Q: What does RPBE give for MoZnN₂ (space group P6₃mc, No. 186) (compare: mixture)?
A: The volume in RPBE is 10.91 Å³ per atom and the formation energy in RPBE is -0.126 eV per atom.

Q: What does RPBE give for Mg₆BaGe₂ (space group P4/mmm, No. 123) (compare: mixture)?
A: The volume in RPBE is 25.14 Å³ per atom and the formation energy in RPBE is -0.247 eV per atom.

Q: What does RPBE give for CuAsSe (space group Pnma, No. 62) (compare: mixture)?
A: The volume in RPBE is 23.05 Å³ per atom and the formation energy in RPBE is -0.088 eV per atom.
In the lab, CuAsSe (Pbcn) shows a volume of 21.29 Å³/atom (diffraction).

Task: estimate the RPBE result for perovskite AlTi₃N (compare: structure).
Answer: volume in RPBE 14.35 Å³ per atom and formation energy in RPBE -0.864 eV per atom

Q: What does RPBE give for ZnLaC (space group C2/m, No. 12) (compare: mixture)?
A: The volume in RPBE is 21.21 Å³ per atom, the formation energy in RPBE is -0.246 eV per atom and the largest moment on an atom in RPBE is 0.00 μB.

Task: estimate the RPBE result for NbTi₂Ge₂ (space group P4/mbm, No. 127) (compare: mixture).
Answer: volume in RPBE 16.72 Å³ per atom and formation energy in RPBE -0.590 eV per atom

Q: What does RPBE give for Al₄CoPr₂Si₂ (space group I4/mmm, No. 139) (compare: mixture) (remark: 4f levels left out)?
A: The volume in RPBE is 19.79 Å³ per atom and the formation energy in RPBE is -0.563 eV per atom.

Q: What does RPBE give for Co3In2O8 (space group C2/m) (compare: mixture)?
A: The volume in RPBE is 11.08 Å³ per atom, the formation energy in RPBE is -1.041 eV per atom and the largest moment on an atom in RPBE is 0.34 μB.

Q: What does RPBE give for TlDy (space group Pm3̄m, No. 221) (compare: structure) (remark: 4f levels left out)?
A: The volume in RPBE is 28.43 Å³ per atom and the formation energy in RPBE is -0.287 eV per atom.
As measured, it has a volume of 26.22 Å³/atom (diffraction).

Q: What does RPBE give for CuHfSi₂ (space group P4/nmm, No. 129) (compare: mixture)?
A: The volume in RPBE is 15.64 Å³ per atom and the formation energy in RPBE is -0.438 eV per atom.

Task: estimate the RPBE result for filled β-Mn-type Re₂Mo₃C (compare: mixture).
Answer: volume in RPBE 14.01 Å³ per atom and formation energy in RPBE 0.010 eV per atom

Q: What does RPBE give for hcp Fe (compare: elements)?
A: The volume in RPBE is 12.45 Å³ per atom, the formation energy in RPBE is 0.173 eV per atom and the largest moment on an atom in RPBE is 2.65 μB.
Measurements on Fe (Im-3m) find a volume of 11.84 Å³/atom (diffraction).